First-principles data

We ran r2SCAN meta-GGA on a sheet of Sb2 Se2 Sn1 Te2 (+3.2% uniaxial strain along a shortest lattice vector, other dimensions held) and found that its calculated band gap is 0.16 eV.
We ran HSE06@PBE on orthorhombic Al4 Ga1 In1 P6 [C222] (+1.5% uniaxial strain along [010]) and found that its calculated band gap is 2.23 eV.
We ran DFT (PBEsol) on monoclinic O6 Ru1 Sr2 Zr1 [C2/m] (+2% uniaxial strain along [100]) and found that its calculated band gap is 0.00 eV.
When orthorhombic Al1 Ga1 Hf2 [Cmmm] (-1% biaxial strain in the (010) plane) is calculated with DFT (PBE), the calculated band gap is 0.00 eV.
We ran DFT-LDA on tetragonal Au1 Cu2 [I4/mmm] (+1% uniaxial strain along [110]) and found that its calculated band gap is 0.00 eV.
We ran WC on cubic SrZrO3 [Pm-3m] and found that its calculated band gap is 3.31 eV.
We ran HSEsol on rhombohedral As1 O3 Tl3 [R3m] and found that its calculated band gap is 1.87 eV.
We ran PBE+D3(BJ) on triclinic Al1 Ga1 In2 P4 [P1] (P1 order with 58% unlike pairs) and found that its calculated band gap is 1.23 eV. In experiments on Al0.25Ga0.25In0.5P (alloy, F-43m), the band gap is 2.25 eV (disordered alloy, at direct-indirect crossover composition).
When LiBiS2 [R-3m] is calculated with DFT (PBEsol), the calculated band gap is 1.32 eV.
We ran DFT (PBE) on rhombohedral Al2 Bi1 O6 Sc1 [R3] and found that its calculated band gap is 2.97 eV.
We ran DFT (PBEsol) on trigonal N2 Si1 Zn1 [P3m1] (+3.6% biaxial strain in the (0001) plane, other dimensions held) and found that its calculated band gap is 0.35 eV.
We ran AM05 on NiAs-type SnCu [P63/mmc] (+2.25% uniaxial strain along [0001]) and found that its calculated band gap is 0.00 eV.
We ran HSE06@PBE on In3GaSe4 [P3m1] (+2% biaxial strain in the (0001) plane, other dimensions held) and found that its calculated band gap is 0.53 eV.
We ran DFT (PBE) on rhombohedral Ba1 Br6 Cs4 [R-3c] (+3.6% uniaxial strain along [11-20]) and found that its calculated band gap is 4.22 eV.
We ran DFT (PBE) on cubic LaAlO3 [Pm-3m] (-4.5% uniaxial strain along [111], other dimensions held) and found that its calculated band gap is 3.37 eV. In the lab, unstrained LaAlO3 (perovskite) shows a band gap of 5.6 eV (d-state bandgap).
We ran PW91 on monoclinic Mg1 O4 Zn3 [Cm] (+2.4% biaxial strain in the (100) plane) and found that its calculated band gap is 1.40 eV. When Mg1 O4 Zn3 (alloy, P63mc) is measured, the band gap is 3.83 eV (film, optical absorption).
When tetragonal Ba1 Cl2 O2 Zr1 [P4mm] (at 4 GPa) is calculated with GLLB-SC, the calculated band gap is 4.55 eV.
We ran GW (G₀W₀@PBE) on Cs3Sb [Fm-3m] (at 2 GPa) and found that its calculated band gap is 1.52 eV. Measurements on Cs3Sb (cubic, approximately NaTl type) find a band gap of 1.6 eV (p-type).
We ran rSCAN on tetragonal La1 Pd2 Sb2 [P4/nmm] and found that its calculated band gap is 0.00 eV. Experimentally, it has a band gap of 0 eV (CaBe2Ge2 type, a metal, no gap).
When tetragonal Ba2 Nb1 O6 Ru1 [P4/mmm] (at 7.5 GPa) is calculated with HSEsol, the calculated band gap is 0.00 eV.
When tetragonal Fe1 O2 Zn1 [P4/mmm] is calculated with DFT (PBE), the calculated band gap is 0.00 eV.
We ran optB86b-vdW on trigonal S1 Te2 V2 [P3m1] and found that its calculated band gap is 0.00 eV.
When orthorhombic Co3 Fe4 Pd1 [Cmmm] is calculated with DFT-LDA, the calculated band gap is 0.00 eV.
We ran HSE03 on tetragonal O6 Sr2 Ti1 Zr1 [P4/mcc] and found that its calculated band gap is 3.80 eV.